Simulation summary

Task: estimate the PBE result for the (010) face of sinoite (Si2N2O) (8.3 Å thick film).
Answer: electron affinity 3.55 eV

Task: estimate the rev-vdW-DF2 result for a two-dimensional (2D) nanosheet of monoclinic FeC2N2S2 (C2/m) (1-layer).
Answer: average distance from each atom to its closest neighbor 1.424 Å, out-of-plane distance between the outermost atoms 3.338 Å, a-axis length 3.600 Å and cell parameter along the b axis 10.51 Å

Task: estimate the PBEsol result for orthorhombic ordered Hf0.25Zr0.75N (100) (Imm2) (4.7 Å thick film).
Answer: E_surf 2.78 J/m^2

Q: What does PET-OMAD-S (machine-learned potential) give for hexagonal WP (11-20) (P-6m2) (8.0 Å thick film)?
A: The E_surf is 2.51 J/m^2.

Q: What does PET-OMAD-S (machine-learned potential) give for ZnSnPAs (R3m)?
A: The elastic stiffness c44 is 26.87 GPa.

Task: estimate the PBE result for bct Sn (100) (I4/mmm) (10.9 Å thick film).
Answer: calculated VBM–CBM gap 0.00 eV
Measurements on bulk Sn (α, Fd-3m) find a band gap of 0.0 eV (0 K).

Q: What does LDA give for monoclinic AlB2N3 (010) (Cm) (5.3 Å thick film)?
A: The E_surf is 1.70 J/m^2.

Task: estimate the PBE+D3(BJ) result for TlGa3Ge4Te4 (Cm).
Answer: formation energy -0.14 eV/atom

Q: What does PBE+D3(BJ) give for 3R-MoSe2 (R3m)?
A: The calculated VBM–CBM gap is 0.73 eV.
Experimentally, MoSe2 (3-layer polytype, R3m) has an optical gap of 1.4 eV (nanostructure, 2 layers, 4 K, photoluminescence).

Q: What does PBEsol give for Al substituting for Cu in Ni2Cu2N (P4/mmm) (12.5% Al) (remark: doubtful)?
A: The electronic density of states near the Fermi level (within about 0.4 eV) is 0.517 states/eV per atom.

Task: estimate the MACE-MPA-0+D3(BJ) (machine-learned potential) result for triclinic Ge2HfSiN4O2 (P1).
Answer: Debye temperature from elastic constants 388.8 K

Q: What does LDA give for cubic CsRbScTlCl6 (F-43m) (remark: doubtful: the cell and its end members may not have kept one structure)?
A: The energy of mixing ΔE_mix (reference states: Cs2ScTlCl6 and Rb2ScTlCl6, both in space group Fm-3m) is 0.134 meV per atom.

Task: estimate the PBEsol result for cubic Cr6HgGe (Pm-3).
Answer: calculated VBM–CBM gap 0.00 eV

Task: estimate the PBEsol result for a neutral vacant Si site (Va_Si) (site 3 of 5) in monoclinic ordered Si2.5Ge0.5C2 (Cm) (relative to the pure elements, supercell of 30 atoms).
Answer: defect formation energy 4.97 eV

Q: What does LDA give for a two-dimensional (2D) nanosheet of monoclinic ordered In0.75Ga0.25Te (Pm) (1-layer)?
A: The average electron effective mass is 0.16 m₀.

Q: What does PBE+D3(BJ) give for a sheet of 3R-WS2 (R3m) (1 layer)?
A: The E_vac − E_VBM is 5.69 eV.
Measurements on WS2 (R3m) find an ionisation energy of 5.74 eV (film, 1 layer).